Simulation summary

CH$_{2}$ClI [#33], under 2 GPa pressure by r2SCAN+D3(BJ) → directional harmonic mean hole mass ⟨1/m$_{h}$*⟩⁻¹ 1.675 m0
NbMoPtAl5 [Pmm2] by PET-OMAD-S (machine-learned potential) → volume 15.2 Å^3/atom
HfTiO4 [Pm], on the lattice of HfZrO4 by HSE → calculated band-gap energy 3.92 eV [lab value: HfTiO4 (orthorhombic, Pbcn): optical gap 3.42 eV (nanostructure, nanocrystalline sputtered film, allowed indirect transition, optical transmission)]
WIr$_{2}$Co [#38] by GGA-PBEsol → calculated band-gap energy 0.00 eV
Cs4MgCdSn2 [C2/m] by SOGGA (remark: doubtful: the gap is so narrow that the bands may be inverted) → directional harmonic mean hole mass ⟨1/m$_{h}$*⟩⁻¹ 0.496 m0
NdScSb [#139] by PBEsol+SOC → density of states within about 0.2 eV of the Fermi energy 2.340 states/eV per atom, largest atomic spin magnetic moment 3.304 μB, largest single-atom μ$_{orb}$ (magnitude) 2.356 μB
Cr$_{4}$Ru [#87] by r²SCAN (remark: doubtful: a missing or small moment may come from starting with too little spin, or none) → formation energy 0.28 eV per atom
TaIr3Al2 [P4/mmm] by GGA-PBEsol (remark: without LO-TO splitting) → highest-frequency Γ mode without LO–TO splitting 418 cm⁻¹
IrSi [#14], (001)-plane biaxial strain: +1.2% by GGA-PBEsol → density of states within about 0.2 eV of the Fermi energy 0.088 states/eV per atom, elastic strain energy 4.722 meV per atom, mean in-plane stress (negative in compression) 4.599 GPa
Hf2 Re1 S3 Se3 [Cm] by r2SCAN+D3(BJ)-ATM → calculated band-gap energy 0.00 eV
C$_{7}$H$_{9}$N [#15], under 1.5 GPa pressure by B1WC → calculated direct gap E$_{g}$,dir 4.958 eV
Ta2NbW5 [Fmmm] by PET-OMAD-S (machine-learned potential) → volume 16.3 Å^3/atom
Sc$_{3}$CdIr$_{4}$Rh$_{4}$Al$_{4}$ [#215] by SOGGA → formation energy -0.86 eV per atom
CaIrO3 [P6322], +1.5% biaxial strain in the (0001) plane by OFR2 → calculated band-gap energy 0.00 eV [lab value: unstrained CaIrO3 (post-perovskite, Cmcm): band gap 0.34 eV (resistivity)]
HfZr$_{2}$N [#36], -4.5% equibiaxial strain in (010), other strain components zero by r²SCAN → density of states within about 0.2 eV of the Fermi energy 0.608 states/eV per atom, elastic strain energy 83.26 meV per atom, mean in-plane stress (negative in compression) -17.99 GPa
half-Heusler NiMnSb, (001)-plane biaxial strain: +2.25% by DFT-LDA → density of states within about 0.2 eV of the Fermi energy 0.281 states/eV per atom, mean Fermi velocity ⟨v$_{F}$⟩ 7.242 10⁵ m/s, spin polarisation of the electronic states near the Fermi level 69.68 %, largest atomic spin magnetic moment 3.435 μB, elastic strain energy 9.639 meV per atom, mean in-plane stress (negative in compression) 4.399 GPa [lab value: unstrained NiMnSb (half-Heusler, F-43m): ordered moment 3.85 μB (for Mn, spin moment only, XMCD sum rules)]